First-principles data

magnesium dihydride in Pn-3m by r2SCAN -> volume 12 Å³/atom [expt.: MgH2 (P42/mnm): volume 10.27 Å³/atom (diffraction)]
LaAu2 in Imma by PBE -> density 12.05 g/cm³, cohesive energy 4.26 eV/atom, states at Fermi level 0.80 per eV per atom